DFT results

CuAu-ordered GaP0.5As0.5, -3% isotropic strain within the (001) plane | HSE06@PBE | computed E_gap: 1.52 eV [experimental value: unstrained GaP0.5As0.5 (alloy, F-43m): band gap = 2.0 eV (300 K)]
Sn2CGe (No. 160), +0.75% isotropic strain within the (0001) plane | PBE | computed E_gap: 0.00 eV
SbFeO3 (No. 160) | HSE06 | computed E_gap: 3.27 eV
ordered Ba0.5Sr0.5TiO3 (No. 99), +2% isotropic strain within the (110) plane | LDA | computed E_gap: 1.68 eV [experimental value: Ba0.5Sr0.5TiO3 (alloy, Pm-3m): band gap = 3.46 eV (film, optical absorption edge)]